Computed values

Ru3Se5F2 [Cm] by r2SCAN+rVV10 => largest atom-resolved magnetic moment 0.63 μ_B, magnetization 0.00 T, modulus of the electron spin polarization P(EF) 0.00 %, energy change from FM to the most stable non-FM ordering -8 meV per magnetic atom
Li2MgCdHfO5 [Cm] by r2SCAN => bulk modulus K 132 GPa
Cd2Cr4TeS7 [R3m], (01-15) surface by r2SCAN (remark: may be polar) => surface energy per unit area 0.75 J m⁻²
Pb2F3 (lead fluoride) [Pm] by r2SCAN+rVV10 => crystal density 9.02 g/cm3, signed distance to the hull of all other phases (positive above) 22 meV per atom, atomization energy per atom 4.08 eV atom⁻¹, N(EF) 0.06 per eV per atom
Sn2IrO6 (tin iridium oxide) [P2_1/c] by r2SCAN+rVV10 => magnetization 0.00 T, energy change from FM to the most stable non-FM ordering -21 meV per magnetic atom
Mn2Pd3S6 (manganese palladium sulfide) [R-3m] by r2SCAN => ΔHf -0.62 eV atom⁻¹
(ClO2F)(ClO3F) [P212121] by r2SCAN+rVV10 => crystal density 2.34 g/cm3, atomization energy per atom 2.32 eV atom⁻¹
BiSbSe4 [P1] by r2SCAN+rVV10 => ΔHf -0.27 eV atom⁻¹
Na11BiSn4O16 (sodium bismuth tin oxide) [P2] by DD-r2SCANH with spin-orbit coupling => calculated VBM–CBM gap 3.01 eV
Sn2GeAs4 [P-42m] by r2SCAN+rVV10 => crystal density 5.54 g/cm3, signed distance to the hull of all other phases (positive above) 41 meV per atom, atomization energy per atom 3.36 eV atom⁻¹
ScRu2Si2 [I4/mmm] by r2SCAN => elastic shear modulus 72 GPa, modulus of elasticity 190 GPa
delafossite CuTaN2 [R-3m] by B3LYP => calculated Eg^dir 2.27 eV, calculated Eg^SOC 1.92 eV, crystal density 8.86 g/cm3, signed distance to the hull of all other phases (positive above) 125 meV per atom; vs lab value: optical gap = 1.5 eV (powder, diffuse reflectance)
RbBaNbO4 (rubidium barium niobium oxide) [P2_12_12_1] by G0W0@r2SCAN => calculated direct–fundamental quasiparticle gap difference (G₀W₀, electron–hole interaction neglected) 0.00 eV
ScW2Ge (scandium tungsten germanide) [I4_1/amd] by r2SCAN => crystal density 11.64 g/cm3, signed distance to the hull of all other phases (positive above) 205 meV per atom, atomization energy per atom 6.20 eV atom⁻¹, N(EF) 0.54 per eV per atom
V4Si [P-4m2] by r2SCAN => ΔHf -0.41 eV atom⁻¹
SiO2 (301) surface [I-42d] by r2SCAN (remark: may be polar) => surface energy per unit area 1.83 J m⁻²; vs lab value: SiO2 (phase not stated): mean surface energy = 0.3 J/m²
Al2Te3 (aluminum telluride) [C2/m], spin-paired calculation by r2SCAN+rVV10 => calculated Eg^dir 1.42 eV; vs lab value: Al2Te3 (hexagonal, P63mc): band gap = 2.2 eV
RbInGeCl6 [P2_1/c] by r2SCAN => ΔHf -1.45 eV atom⁻¹
BaLaO2 [P-3m1] by r2SCAN => volume 21.9 Å³/atom
InVO4 (indium vanadium oxide) [Pca2_1] by r2SCANh => calculated VBM–CBM gap 2.78 eV
Tl4TiO4 (thallium titanium oxide) [P2_1/m] by r2SCAN => volume 22.4 Å³/atom
α-NbO2 (110) surface by r2SCAN => surface energy per unit area 1.23 J m⁻²
Ba-La-In compound BaLaIn4 [Pmma] by r2SCAN => volume 30.7 Å³/atom
Ca2MnAsO6 [Cc] by r2SCAN => ΔHf -2.40 eV atom⁻¹
MnAl2VS5 (manganese aluminum vanadium sulfide) [Pm] by r2SCAN => largest atom-resolved magnetic moment 4.24 μ_B, magnetization 0.00 T, energy change from FM to the most stable non-FM ordering -149 meV per magnetic atom
CrIrO6 [R-3] by r2SCAN => ΔHf -0.96 eV atom⁻¹
Heusler Co2TiSn [Fm-3m], (110) surface by PBEsol => electron work function 4.35 eV
MgSc3GeN5 [Pm] by r2SCAN => net magnetization 0.00 μ_B/atom
ScTeI7 [C2/m] by r2SCAN+rVV10 => net magnetization 0.00 μ_B/atom
NaSc3Ti5V6N15 [C2] by r2SCAN => bulk modulus K 241 GPa
NbMo2O6 (niobium molybdenum oxide) [Pc] by r2SCAN+U => bulk modulus K 222 GPa
FeNbO4 [C2/m] by r2SCAN => crystal density 4.62 g/cm3, signed distance to the hull of all other phases (positive above) -4 meV per atom, atomization energy per atom 6.14 eV atom⁻¹